## sodium hexafluoroaluminate (Na3AlF6) in Fm-3m, no. 225
PET-OMat-S (machine-learned potential) results
volume: 12.9 Å³/atom
observed: Na3AlF6 (P21/c): volume 11.74 Å³/atom (diffraction)

## TiWC in P3m1, no. 156
DFT (PBE) results
density of states within about 0.2 eV of the Fermi level: 0.328 states/eV per atom
mean Fermi velocity: 2.194 10⁵ m/s

## ordered NaAgSe0.5Te0.25S0.25 in I4mm, no. 107, [100] axis strained uniaxially by +1.6%
DFT-LDA results
volume: 20.7 Å³/atom

## ordered AlP0.5As0.5 in R3m, no. 160
PBE+D4 results
bulk modulus: 80 GPa

## LiCrNbO4 in Imma, no. 74
DFT-LDA results
net moment: 0.35 μB/atom

## RuMo in P3m1, no. 156
DFT (PBE) results
density of states within about 0.2 eV of the Fermi level: 0.907 states/eV per atom
Drude plasma energy (mean over directions): 6.202 eV
Drude plasma energy (in the basal plane): 6.882 eV
Drude plasma energy (along c): 4.547 eV
resistivity times mean free path, ρλ (mean over directions): 7.226 10⁻¹⁶ Ω m²
resistivity times mean free path, ρλ (in the basal plane): 5.793 10⁻¹⁶ Ω m²

## α-quartz silica in P3_221, no. 154
PBE+D3(BJ) results
mean electronic relative permittivity: 2.424
observed: electronic permittivity 2.4 (α-quartz)

## ordered Ga0.5Al0.5N in Ima2, no. 46
DFT (PBEsol) results
volume: 10.9 Å³/atom

## GST124 (GeSb2Te4), sheet
HSE06@PBE results
remark: doubtful: differences from other cells or methods may come from unequal k-meshes, smearings or other settings
theoretical band gap: 0.67 eV

## Hf2TiP2O in I4/mmm, no. 139
DFT (PBEsol) results
volume: 15.4 Å³/atom

## ordered Ga0.25Al0.75Sb in P-4m2, no. 115, at 4 GPa
DFT-LDA results
hole mass (harmonic mean over directions): 0.168 m_e

## 4H-gallium nitride, initial symmetry P63mc
HSE06@PBE results
theoretical smallest direct gap: 2.352 eV
observed: GaN (wurtzite, P63mc): band gap 3.4 eV (optical)

## ordered Ga0.5Al1.5O3 in R3, no. 146, (0001) in-plane biaxial strain of +1.2%
DFT (r2SCAN) results
mean electron mass: 0.38 m_e

## Cd4Zn2Se3Te3 in Cm, no. 8, [010] axis strained uniaxially by -3.6%
DFT (PBE) results
lattice constant a: 16.54 Å
lattice constant b: 4.255 Å
lattice constant c: 10.70 Å
density: 5.488 g/cm³
mean distance to the nearest neighbour: 2.618 Å
shortest distance from Zn to its first shell of neighbours: 2.474 Å

## Fe4CoPtNi2 in P4/mmm, no. 123
WC results
net moment: 1.65 μB/atom

## Sn3CdMgSe5 in Cm
PET-MAD-S 1.6 (machine-learned potential) results
volume: 25.4 Å³/atom

## AuBNI in P3m1, no. 156
rev-vdW-DF2 results
density: 7.718 g/cm³
mean distance to the nearest neighbour: 1.876 Å
lattice constant a: 3.711 Å
lattice constant c: 6.292 Å
mean distance from the I site to its 3 nearest neighbours: 2.557 Å

## K2MnGe2O6 in C222_1, no. 20
PBE+U results
energy of formation: -2.16 eV/atom

## Ga5AlP5Sb in P3m1
PET-OMat-S (machine-learned potential) results
energy of formation: -0.36 eV/atom

## PdNiSi2 in Pmn2_1, no. 31
SevenNet-0 (machine-learned potential) results
remark: doubtful: it relaxed to a cell whose proportions differ from the given one's by over 8%
bulk modulus: 150 GPa

## In5AgTe3 in P-62m, no. 189
PET-OMAD-S (machine-learned potential) results
energy of formation: -0.02 eV/atom

## titanium orthosilicate (TiSiO4) in I4_1md, no. 109, biaxially strained by +1.5% in the (100) plane, cell otherwise fixed
DFT (PBE) results
mean distance to the nearest neighbour: 1.818 Å
shortest distance from O to its first shell of neighbours: 1.760 Å
longest distance from O to its first shell of neighbours: 2.015 Å

## Cu2NiF4 in Imma, no. 74
DFT (r2SCAN) results
net moment: 0.29 μB/atom

## ordered MoSnS2.5Se1.5 in Cm, no. 8
revTPSS results
remark: doubtful: it includes the strain energy of another functional's geometry
energy of formation: -0.38 eV/atom